Simulation summary

MoSeTe (space group Pm), sheet, 1 layer / optB88-vdW (remark: doubtful) / electron affinity χ 5.03 eV
gallium nitride (GaN), (10-10) surface plane, slab thickness = 8.4 Å / r2SCAN+rVV10 / electron affinity χ 4.13 eV [measured: electron affinity 4.06 eV ((10-10) face, scanning tunnelling spectroscopy in vacuum)]
AgLiCl2 (space group R-3m), (10-10) surface, 6.5 Å film / r²SCAN / electron affinity χ 4.39 eV
alumina (Al2O3), slab model of the (0001) surface, thickness ~13 Å, Ga replacing the outermost Al atoms / PBEsol / electron affinity χ 2.34 eV
SnGe3 (tin germanide) (space group R3m), (11-20) surface plane, 8.3 Å thick hydrogen-passivated film / RPBE / electron affinity χ 3.57 eV
zinc tin nitride (ZnSnN2) (space group P3m1), (11-20) surface plane, slab thickness = 5.1 Å / r²SCAN / electron affinity χ 5.12 eV
HfSnO4 (hafnium tin oxide) (space group Pnc2), (010) surface plane, slab thickness = 4.9 Å / r²SCAN / electron affinity χ 5.15 eV
SiGe (space group Pnma), (100) surface plane, 13.1 Å thick hydrogen-passivated film / PBE / electron affinity χ 3.87 eV
Si3CGe2 (space group P3m1), (11-20) surface plane, slab thickness = 3.6 Å / AM05 / electron affinity χ 4.25 eV
zinc selenide (ZnSe), (110) surface plane, slab thickness = 8.0 Å / PBE / electron affinity χ 3.88 eV [measured: electron affinity 4.12 eV ((110) face, photoemission ionisation energy minus band gap)]
SnCSi (space group P3m1), (11-20) surface plane, slab thickness = 7.3 Å / HSE06 (remark: doubtful: the step to a band edge, which was taken from another method's bands, may not hold here) / electron affinity χ 4.35 eV
CdZnS2, (11-20) film, about 8 Å thick (on the ordered crystal's own axes), with Te for the outermost S / SCAN / electron affinity χ 3.48 eV